DFT results

Calculations on hexagonal CdS with DD-RSH-CAM yield a calculated VBM–CBM gap of 2.77 eV. In the lab, it shows a band gap of 2.4 eV (295 K).
With HISS, we obtain for Ru1 Si2 Zr2 (Immm) a calculated VBM–CBM gap of 0.00 eV.
With DFT-HSE06, we obtain for Ge1 Pt8 Sn1 (C2/m) a volume per atom of 16.9 Å^3/atom.
Calculations on Cr2 La2 O3 S2 (I4/mmm) with DFT-PBEsol (remark: not the ground state) yield a net spin moment of 0.40 μB/atom.
With TM, we obtain for B1 In1 Sb2 (P4̄m2) (+2% uniaxial strain parallel to [100]) an electronic DOS in a window of about ±0.2 eV centered on the Fermi energy of 0.144 states/eV per atom, an E_strained − E_unstrained of 1.212 meV/atom and a uniaxial stress σ (positive in tension) of 0.871 GPa.
With DFT-r2SCAN, we obtain for Hg2 Mg1 Te4 Zn1 (P3m1) (at the lattice parameters of CdHg₂ZnTe₄) a softest optical mode frequency at q = 0 (negative if unstable) of 18.47 cm-1.
With RPA@r²SCAN, we obtain for F6 Na2 Ti1 (P6̄2m) a ΔH_f of -3.16 eV per atom.
With MACE-MPA-0 (machine-learned potential), we obtain for Cd1 O3 Sr2 (Immm) a volume per atom of 16.1 Å^3/atom.
Calculations on AsF3 (Pna21) (at 3 GPa) with HSE06+D3(BJ) yield a calculated minimum direct band gap of 6.678 eV.
Calculations on Au3AgNi2 (P4/mmm) with DFT-HSE06 (remark: doubtful: the cell isn't fully relaxed) yield a calculated VBM–CBM gap of 0.00 eV.
Calculations on Cl4 S1 Sc4 Se3 (Fmm2) (biaxial ε_∥ = +2%, (001) plane) with HSE06+D3(BJ) yield a calculated VBM–CBM gap of 2.47 eV.
With GFN1-xTB (tight binding), we obtain for InGaPAs (P3m1) a volume per atom of 24.5 Å^3/atom.
With DFT-PBEsol, we obtain for Co1 Si1 Sn1 (F4̄3m) (remark: doubtful: two programs disagree under PBEsol) an electron-phonon coupling constant λ of 0.540.
Calculations on Co1 F6 Ru1 (R3̄) (at 3 gigapascals) with SevenNet-0 (machine-learned potential) yield a softest optical mode frequency at q = 0 (negative if unstable) of 118.2 cm-1.
Calculations on Ba4 S2 Se1 Te1 (Pmmm) with MGGAC (remark: doubtful) yield a CBM effective mass of 0.42 mₑ.
With HSE03, we obtain for Cd1 La1 Sc1 Zn1 (F4̄3m) an electronic DOS in a window of about ±0.2 eV centered on the Fermi energy of 0.934 states/eV per atom and a ⟨v_F⟩ of 3.446 10⁵ m/s.
With SevenNet-0 (machine-learned potential), we obtain for O1 Zr3 (P6₃22) a ΔH_f of -1.38 eV per atom.
With PET-OMat-S (machine-learned potential), we obtain for Al3 As4 In4 Sb3 (R3m) (remark: without LO-TO splitting) a maximum zone-center phonon frequency (no LO-TO splitting) of 343 cm-1.
Calculations on Hf1 Mn4 Zr1 (F4̄3m) (+1% uniaxial strain parallel to [110]) with DFT-HSE06 (remark: doubtful) yield a volume per atom of 18.3 Å^3/atom.
With SevenNet-l3i5 (machine-learned potential), we obtain for As1 Ca1 Ir1 (P6̄m2) a K_0 of 73 GPa.
With DFT-r2SCAN, we obtain for Zn2Si (Fm-3m) a volume per atom of 16.6 Å^3/atom.
With DFT-r2SCAN, we obtain for Na1 Nb1 Te2 (P6̄m2) an a-axis lattice constant of 3.802 Å, a lattice constant c of 8.212 Å, a density of 5.993 g/cm³ and a ⟨d_NN⟩ of 2.916 Å.
Calculations on Ba2 La1 O6 Ta1 (C2/m) (biaxial ε_∥ = -1%, (001) plane) with r²SCAN+D3(BJ) (remark: without LO-TO splitting) yield a maximum zone-center phonon frequency (no LO-TO splitting) of 797 cm-1.
Calculations on Ga2Te5 (I4/m) (+3.6% shear strain between [001] and [110]) with DFT-HSE06 yield a calculated minimum direct band gap of 1.704 eV. In the lab, Ga2Te5 (I4/m) shows a smallest direct gap of 1.36 eV (film, optical absorption corrected for scattering).